First-principles data

According to evGW@r2SCAN, 2H-GaP has a computed widest band gap in the vicinity of the Fermi level of 2.274 eV and a computed energy separation between the highest filled and lowest empty states of 2.274 eV. Measurements on GaP (P63mc) find a band gap of 2.19 eV (nanostructure, film, 10 K, photoluminescence excitation). At the PBEsol level, Hf on the Lu site in Lu₃Al₅O₁₂ in Ia3̄d, No. 230 (1 in every 12 substituted) shows a computed widest band gap in the vicinity of the Fermi level of 4.227 eV and a computed energy separation between the highest filled and lowest empty states of 0.171 eV. Experimentally, undoped Lu3Al5O12 (garnet, Ia-3d) has an optical gap of 7.5 eV (Ce3+-activated phosphor host). According to HSE06, a neutral Te vacancy in a sheet of ZrSeTe (36-atom cell) has a computed widest band gap in the vicinity of the Fermi level of 0.782 eV and a computed energy separation between the highest filled and lowest empty states of 0.000 eV. At the HSE06 level, La₂ScAlO₆ in R3, No. 146 shows a computed widest band gap in the vicinity of the Fermi level of 5.741 eV and a computed energy separation between the highest filled and lowest empty states of 5.741 eV. At the HSE06 level, Cs₃Rb₂CuSb₂ in R3̄m, No. 166 shows a computed widest band gap in the vicinity of the Fermi level of 1.637 eV and a computed energy separation between the highest filled and lowest empty states of 1.637 eV. According to LDA, Re substituting for Al in CuAlTe2 in I-42d (1 in 8) (remark: doubtful) has a computed widest band gap in the vicinity of the Fermi level of 0.259 eV. When undoped CuAlTe2 (chalcopyrite, I-42d) is measured, the band gap is 2.06 eV (300 K). At the r2SCANh level, Ba2LaTaO6 in C2/m shows a computed widest band gap in the vicinity of the Fermi level of 4.925 eV and a computed energy separation between the highest filled and lowest empty states of 4.925 eV. At the DD-RSH-CAM level, Br on the Cu site in CuBC₄N₄ in P4̄3m, No. 215 (1 in every 4 substituted) shows a computed widest band gap in the vicinity of the Fermi level of 5.753 eV and a computed energy separation between the highest filled and lowest empty states of 5.753 eV. According to LDA, a neutral Br self-interstitial in CsMgBr₃ in P6₃/mmc, No. 194 (supercell of 30 atoms) has a computed widest band gap in the vicinity of the Fermi level of 2.450 eV and a computed energy separation between the highest filled and lowest empty states of 0.374 eV. At the HSE06 level, K2CoV2O7 in P-421m shows a computed widest band gap in the vicinity of the Fermi level of 3.780 eV, a computed energy separation between the highest filled and lowest empty states of 3.780 eV and a largest on-site spin moment of 2.608 μ_B. According to evGW0@r2SCAN, InSiTe₃ in P3̄1m, No. 162 has a computed widest band gap in the vicinity of the Fermi level of 0.952 eV and a computed energy separation between the highest filled and lowest empty states of 0.952 eV. According to HISS, a neutral Sn vacancy in Zn3Sn2O7 in Cmc21 (48-atom cell) (remark: doubtful) has a computed widest band gap in the vicinity of the Fermi level of 2.103 eV. According to GW (G0W0@r2SCAN), PtS₂ in Fd3̄m, No. 227 has a computed widest band gap in the vicinity of the Fermi level of 2.075 eV and a computed energy separation between the highest filled and lowest empty states of 2.075 eV. In experiments on PtS2 (P-3m1), the band gap is 0.95 eV. According to AM05, Ag2InAsTe4 in I-4 has a computed widest band gap in the vicinity of the Fermi level of 0.561 eV and a computed energy separation between the highest filled and lowest empty states of 0.561 eV. At the r2SCAN level, Sb on the Te site in Cd₅S₂Se₂Te in Cm, No. 8 (1 in every 4 substituted) shows a computed widest band gap in the vicinity of the Fermi level of 0.366 eV and a computed energy separation between the highest filled and lowest empty states of 0.000 eV. At the HSE12 level, Bi on the Hf site in SrHfO₃ in Pnma, No. 62 (1 in every 8 substituted) (remark: doubtful: the moment doesn't fit the electron count, so bands are partly filled on this k-mesh) shows a computed widest band gap in the vicinity of the Fermi level of 2.474 eV, a computed energy separation between the highest filled and lowest empty states of 0.000 eV, a M_tot per cell of 0.500 μ_B and a largest on-site spin moment of 0.097 μ_B. As measured, SrHfO3 (Pnma) has a band gap of 6.1 eV (film, spectroscopic ellipsometry). At the vdW-DF-cx level, Bi on the Te site (site 5 of 5) in Ge₂Sb₄Se₃Te₅ in Cm, No. 8 (1 in every 15 substituted) shows a computed widest band gap in the vicinity of the Fermi level of 0.215 eV and a computed energy separation between the highest filled and lowest empty states of 0.000 eV. At the LDA level, MgAl₄O₇ in C2/c, No. 15 shows a computed widest band gap in the vicinity of the Fermi level of 4.283 eV and a computed energy separation between the highest filled and lowest empty states of 4.283 eV. According to PBEsol, V substituting for Ti (site 3 of 3) in Mg2HfTi3O10 in Cm (11.1% V) (remark: doubtful) has a computed widest band gap in the vicinity of the Fermi level of 2.307 eV. At the r2SCAN0 level, a neutral O monovacancy (next to 2 Zn) in Sr₂ZnO₃ in Immm, No. 71 (supercell of 30 atoms) shows a computed widest band gap in the vicinity of the Fermi level of 1.570 eV and a computed energy separation between the highest filled and lowest empty states of 1.404 eV. According to HSE06, Te on the Sb site (next to 1 Al and 3 Ga) in Ga₅Al₃As₆Sb₂ in Pm, No. 6 (1 in every 4 substituted) has a computed widest band gap in the vicinity of the Fermi level of 1.217 eV and a computed energy separation between the highest filled and lowest empty states of 0.000 eV. At the DD-RSH-CAM level, CdZn₇S₇Se in Pm, No. 6 shows a computed widest band gap in the vicinity of the Fermi level of 2.957 eV and a computed energy separation between the highest filled and lowest empty states of 2.957 eV. At the r2SCAN+rVV10 level, a neutral Cl vacancy (site 3 of 3) in RbCrCl3 in C2/c (40-atom cell) (remark: not the ground state) shows a computed widest band gap in the vicinity of the Fermi level of 0.527 eV and a computed energy separation between the highest filled and lowest empty states of 0.071 eV. At the HSE06 level, Bi on the La site in LaSbO₄ in C2/c, No. 15 (1 in every 8 substituted) shows a computed widest band gap in the vicinity of the Fermi level of 4.081 eV and a computed energy separation between the highest filled and lowest empty states of 4.081 eV.